Compound; Space group; Case; Functional; Remark; Result; observed
tetragonal Rb₂Cd₂Cl₃I₃; P-4m2, no. 115; on the lattice of Cs2Cd2Cl3I3; HSE06; -; theoretical band gap 1.3 eV; -
cubic trinickel aluminide; Fm-3m, no. 225; at 6 GPa; LAK; -; volume 11 Å³ per atom; -
1T-TiSe2; P-3m1; -; PBE+D3(BJ); -; "density of states within about 0.2 eV of the Fermi level 0.313 states/eV per atom; mean Fermi velocity 4.194 10⁵ m/s"; -
hcp Fe; P63/mmc; -; r2SCAN; -; "density of states within about 0.2 eV of the Fermi level 1.116 states/eV per atom; mean Fermi velocity 3.981 10⁵ m/s"; -
tetragonal MgCdGe₂P₄; I-4, no. 82; -2.4% biaxial strain in the (001) plane; PBEsol; -; "hole mass (harmonic mean over directions) 0.254 m_e; energy relative to the unstrained cell 7.539 meV/atom; mean in-plane stress, positive in tension -2.307 GPa"; -
Mo2S3Se; Pmm2; +2.4% biaxial strain in the (010) plane; HSE06@PBE; -; theoretical band gap 0.9 eV; Mo2S3Se (alloy, P63/mmc): optical gap = 1.79 eV (1 layer, photoluminescence)
rhombohedral Ta₅WN₆; R3, no. 146; at 6 GPa; r2SCAN+rVV10; -; theoretical band gap 0.0 eV; -
orthorhombic TaAlB₄; Pmmm, no. 47; -; PBEsol; -; volume 9 Å³ per atom; -
orthorhombic ordered Zr₀.₅Ti₀.₅O₂; Cmmm, no. 65; -1% biaxial strain in the (001) plane; PBEsol; doubtful; mean electron effective mass 0.93 electron masses; -
trigonal Ti₄Ru₂CN; P-3m1, no. 164; -; SevenNet-0 (machine-learned potential); -; formation energy -0.9 eV per atom; -
hexagonal Ni₆Ge₂Si; P-6, no. 174; -; PBEsol; -; volume 11 Å³ per atom; -
hexagonal Li₂Co₃NbO₈; P6₃mc, no. 186; -1.2% uniaxial strain along [11-20]; PBE; -; mean transverse strain 0.350 %; -
trigonal TiNbCN; P3m1, no. 156; on the lattice of TiMoCN; PBEsol; -; density of states within about 0.2 eV of the Fermi level 0.535 states/eV per atom; -
BaSrZr2O6; Cmcm; +1.6% biaxial strain in the (001) plane, other dimensions held; r2SCAN; doubtful; hole mass (harmonic mean over directions) 2.054 m_e; -
orthorhombic Pb₃Si₅; Pmm2, no. 25; -; PET-OMat-S (machine-learned potential); -; volume 28 Å³ per atom; -
Si5GeP8; Pm; -; PBE; -; volume 21 Å³ per atom; -
CdI2-type FeBr2; P-3m1; +2% uniaxial strain along [11-20]; LDA; -; net magnetic moment 1.3 μB per atom; unstrained FeBr2 (P-3m1): saturation moment per atom = 1.416 μB (in a saturating field, 4.2 K, magnetization above the metamagnetic transition at 3.15 T)
tetragonal MoSiAs; P4/nmm, no. 129; -; PBE; -; formation energy -0.3 eV per atom; -
FeCoB2; Pmn21; -; r2SCAN+rVV10; -; theoretical band gap 0.0 eV; -
CoNiCu; P3m1; -1.5% biaxial strain in the (10-10) plane; PET-OMat-S (machine-learned potential); -; "energy relative to the unstrained cell 4.937 meV/atom; mean in-plane stress, positive in tension -4.847 GPa"; -
Cu3TaSe3S; R3m; +1% biaxial strain in the (11-20) plane; PET-OMAD-S (machine-learned potential); -; volume 22 Å³ per atom; -
cubic YGa₃; Pm-3m, no. 221; on the lattice of ScGa3; LDA; -; density of states within about 0.2 eV of the Fermi level 0.378 states/eV per atom; -
cubic zinc sulfate; F-43m, no. 216; at 4.5 GPa; PBE; doubtful; hole mass (harmonic mean over directions) 7.233 m_e; -
orthorhombic BaCa₂Sb₂; Cmc2₁, no. 36; -; MACE-MPA-0 (machine-learned potential); without LO-TO splitting; highest zone-center phonon frequency 207 cm⁻¹; -